Calculations on Pt (Im-3m) with optB88-vdW yield a theoretical band gap of 0.0 eV. In experiments on Pt (Fm-3m), the band gap is 0 eV (a metal, no gap).
With PET-OMat-S (machine-learned potential), we obtain for Nb2RuIrO8 (Imm2) a volume of 12 Å³ per atom.